Calculations on PdNiSi2 (Pmc21, No. 26) with PBE yield a cell volume per atom of 13.6 A^3/atom.

Calculations on GeSi2O6 (C2, No. 5) with PBE yield a cell volume per atom of 13.4 A^3/atom.

Calculations on α-Ge3N4 (under biaxial strain of +0.5% in the (0001) plane) with PET-OMat-S (machine-learned potential) yield a cell volume per atom of 12.9 A^3/atom.

With PW91, we obtain for AuCu2AsTe4 (P-42m, No. 111) a cell volume per atom of 29.1 A^3/atom.

Calculations on SnC (P63mc) with PBE yield a cell volume per atom of 16.4 A^3/atom.

With PBEsol, we obtain for MgGeN2 (P3m1) (-1.5% biaxial strain in the (0001) plane) a cell volume per atom of 11.8 A^3/atom.

Calculations on Fe5Co3 (Im-3m, No. 229) (under biaxial strain of +1.6% in the (001) plane) with PBEsol yield a cell volume per atom of 11.2 A^3/atom.

With GFN1-xTB (tight binding), we obtain for Al3PAs2 (Imm2, No. 44) (-2% strain applied along the [010] axis) a cell volume per atom of 21.3 A^3/atom.

In experiments on Al (Fm-3m), the volume is 16.41 Å³/atom (diffraction). With CHGNet 0.3.0 (machine-learned potential), we obtain for dhcp Al (P63/mmc, No. 194) a cell volume per atom of 16.6 A^3/atom.

With r2SCAN, we obtain for ZrTaWN3 (P3m1, No. 156) (P = 20 GPa) a cell volume per atom of 10.3 A^3/atom.

With SevenNet-0 (machine-learned potential), we obtain for InCuO (Pma2) (at 6 GPa) a cell volume per atom of 14.8 A^3/atom.

With PBE, we obtain for Zn4InAlO7 (P63/mmc, No. 194) a cell volume per atom of 12.0 A^3/atom.

Calculations on SrLa2SnO6 (P21/c, No. 14) (P = 6 GPa) with SevenNet-0 (machine-learned potential) yield a cell volume per atom of 15.0 A^3/atom.

Calculations on ordered Ta0.5Nb0.5P (Cm, No. 8) (under biaxial strain of +0.8% in the (010) plane) with PBEsol yield a cell volume per atom of 15.7 A^3/atom.

With PET-OMAD-S+D3(BJ) (machine-learned potential), we obtain for InGaZnO4 (R3m) a cell volume per atom of 11.5 A^3/atom.

Calculations on Nb3Al3C5 (P63/mmc) with PBEsol yield a cell volume per atom of 11.1 A^3/atom.

Calculations on ordered Cd0.5Hg0.5Se (R3m, No. 160) with PBE yield a cell volume per atom of 30.2 A^3/atom.

Calculations on ZrPt3Se8 (P2/m) (-0.8% biaxial strain in the (001) plane) with vdW-DF (remark: doubtful: it relaxed to a cell whose proportions differ from the given one's by over 8%) yield a cell volume per atom of 25.9 A^3/atom.

With r2SCAN, we obtain for Hf3TaSi8 (C222, No. 21) a cell volume per atom of 15.5 A^3/atom.

Calculations on NiAuCu2In2 (P3m1, No. 156) with BLYP yield a cell volume per atom of 17.3 A^3/atom.

Measurements on MoSi2 (I4/mmm) find a volume of 13.42 Å³/atom (diffraction). Calculations on α-MoSi2 with MACE-MPA-0 (machine-learned potential) yield a cell volume per atom of 13.6 A^3/atom.

With PBE, we obtain for LuAlO3 (R32, No. 155) a cell volume per atom of 11.1 A^3/atom.

With Stillinger-Weber (force field), we obtain for Hg3ZnSeTe3 (R3m) a cell volume per atom of 30.9 A^3/atom.

With PBEsol, we obtain for ordered PbSe0.5Te0.5 (R-3m, No. 166) a cell volume per atom of 30.8 A^3/atom.

Calculations on Ta3Si5 (P4/mmm, No. 123) with r2SCAN yield a cell volume per atom of 14.9 A^3/atom.

Experiment gives KCl (Fm-3m) a volume of 31.15 Å³/atom (diffraction). With PBEsol+D3, we obtain for rock-salt KCl (Fm-3m) a cell volume per atom of 30.5 A^3/atom.

With SevenNet-0 (machine-learned potential), we obtain for Nb2WCN2 (P3m1, No. 156) (-1.6% strain applied along the [0001] axis) a cell volume per atom of 11.0 A^3/atom.

With PBEsol, we obtain for W2TiGeSi5 (I4mm, No. 107) a cell volume per atom of 13.8 A^3/atom.

With PET-OMAD-S (machine-learned potential), we obtain for W2O3Te3 (Cmmm, No. 65) a cell volume per atom of 23.0 A^3/atom.

Calculations on Mg4Se3S (P-43m) with PBEsol yield a cell volume per atom of 25.2 A^3/atom.

With CHGNet 0.3.0 (machine-learned potential), we obtain for KCuZrS3 (Cmcm, No. 63) a cell volume per atom of 22.1 A^3/atom.

Experimentally, CsF (Fm-3m) has a volume of 27.11 Å³/atom (diffraction). With PBE+D3, we obtain for rocksalt CsF a cell volume per atom of 28.7 A^3/atom.